First-principles data

Compound  Symmetry  Case  measured  Functional  Remark  Result
Ca2NiN2  I4/mmm  -  -  r2SCAN+rVV10  -  largest local spin magnetic moment μ_spin 1.121 Bohr magnetons
CdPd7  No. 225  under uniaxial strain of +1.2% in the [110] direction  -  r²SCAN  -  density of states within about 0.2 eV of the Fermi energy 1.359 states/eV per atom; energy difference ΔE with respect to the unstrained lattice 0.838 meV atom⁻¹; stress along the uniaxial loading direction (positive for tension) 1.390 GPa
GeSbTe3  No. 160  under uniaxial strain of -0.8% in the [1-100] direction  -  rVV10  -  volume 31.8 Å³ per atom
Al2As3In2N  No. 115  -  -  r²SCAN  without LO-TO splitting  top zone-centre optical mode 431 cm⁻¹
B19 AuTi martensite  -  +1.5% (001) biaxial strain, out-of-plane dimension fixed  unstrained AuTi (orthorhombic Pmma): ordered moment 0.15 μB (for Ti, neutron diffraction)  r2SCAN+SOC  -  largest local spin magnetic moment μ_spin 0.913 Bohr magnetons; maximum absolute m_orb over all atomic sites 0.004 Bohr magnetons
AgPtTi6  No. 200  -  -  PET-OMAD-S (machine-learned potential)  -  longitudinal sound speed in the polycrystalline material 5.355 km s⁻¹; polycrystalline shear wave velocity 2.903 km s⁻¹; Debye temperature ΘD from the average sound velocity 384.2 K
1T-germanium diiodide  -  under biaxial strain of +1.5% in the (0001) plane  unstrained GeI2 (P-3m1): band gap 2.59 eV (optical measurement)  HSE06  -  theoretical band gap 2.55 eV
Zr6CN5  R32  -  -  r²SCAN  -  formation enthalpy -1.35 eV/atom
HfO4ScTi2  No. 10  -  -  r²SCAN  -  mass density 7.574 g/cc; mean NN distance 2.162 Å; unit cell dimension a 5.176 Å; b lattice parameter 3.034 Å; c lattice constant 5.640 Å; conventional unit cell angle β 108.4 degrees
Cd2HgS3SeZn  No. 6  -  -  r2SCAN+D4  -  volume 24.5 Å³ per atom
CdMg3S2Te2  No. 6  under biaxial strain of +0.75% in the (001) plane  -  r²SCAN  without LO-TO splitting  top zone-centre optical mode 347 cm⁻¹
Cu3GaNiZr  No. 160  -  -  r²SCAN  -  density of states within about 0.4 eV of the Fermi energy 0.349 states/eV per atom; highest phonon frequency at q = 0 for the cell used in the calculation 356.2 cm⁻¹
F3HLu4O4  No. 6  -  -  SevenNet-l3i5 (machine-learned potential)  -  formation enthalpy -3.51 eV/atom
As2PbTe4  No. 166  at the lattice parameters of GeAs2Te4  -  r2SCAN+rVV10  -  mean NN distance 2.898 Å; Pb-site bond length averaged over the 6 nearest neighbours 3.144 Å
CSi5  No. 156  -  -  PET-OMAD-S (machine-learned potential)  -  formation enthalpy 0.24 eV/atom
BCHf2  No. 129  -  -  GGA-PBEsol  -  intrinsic resistivity at 300 K 10.0 μΩ-cm
Al3Bi2Ga2P3  No. 44  -  -  PET-OMAD-S (machine-learned potential)  -  VRH shear modulus G 31.63 GPa; polycrystalline Young's modulus (Hill) 80.63 GPa; Hill-averaged Poisson ratio 0.275; longitudinal sound speed in the polycrystalline material 4.499 km s⁻¹; polycrystalline shear wave velocity 2.507 km s⁻¹; Debye temperature ΘD from the average sound velocity 287.6 K
Ag3CuYZn2  No. 42  -  -  r²SCAN  -  mean Ag–neighbor distance (11 nearest neighbors) 2.866 Å
Al5NP4  No. 44  -  -  GFN1-xTB (tight binding)  -  bulk modulus 72 GPa
GeSi4Sn3  No. 25  -  -  vdW-DF3-opt1  -  density of states within about 0.2 eV of the Fermi energy 0.037 states/eV per atom
K2Li2Se4Ti  No. 12  -  -  HSE12  -  volume 23.1 Å³ per atom
MnPt7  No. 225  -  -  MACE-MPA-0 (machine-learned potential)  not the ground state  volume 15.5 Å³ per atom
Cd3Hg2SSe4  No. 160  -  -  r2SCAN+SOC  -  formation enthalpy -0.57 eV/atom
Cs4Ag2PAs  Amm2  -  -  MS1  -  formation enthalpy -0.38 eV/atom
F6NiSr  No. 166  -4.5% (11-20) biaxial strain, out-of-plane dimension fixed  -  r²SCAN  -  lowest zone-center optical phonon frequency (negative if imaginary) -84.66 cm⁻¹; ⟨ε∞⟩ 3.211; n_avg (long-wavelength limit, mean over directions) 1.792
F6GaY  No. 225  -  -  LDA  doubtful  hole conductivity effective mass (directional harmonic mean) 3.737 m_e
GaO3Sc  No. 155  -  -  r2SCAN+D3(BJ)-ATM  -  static dielectric constant 17.1
Al4AsP3Si4  No. 8  -  -  GGA-PBEsol  -  bulk modulus 85 GPa
RbAuS  Cmcm  -  -  GGA-PBEsol  -  lowest zone-center optical phonon frequency (negative if imaginary) 31.01 cm⁻¹
HfN2Ti2  No. 71  at 5 gigapascals  -  GGA-PBEsol  -  density of states within about 0.2 eV of the Fermi energy 0.384 states/eV per atom
LiPtSiY  No. 216  -  -  LDA  -  lowest zone-center optical phonon frequency (negative if imaginary) 147.9 cm⁻¹
Cs2SrMnBr6  P-3m1  -  -  PET-OMat-S (machine-learned potential)  -  VRH shear modulus G 3.48 GPa; polycrystalline Young's modulus (Hill) 9.07 GPa; C11 12.58 GPa; C12 4.55 GPa; C13 2.92 GPa; C33 24.40 GPa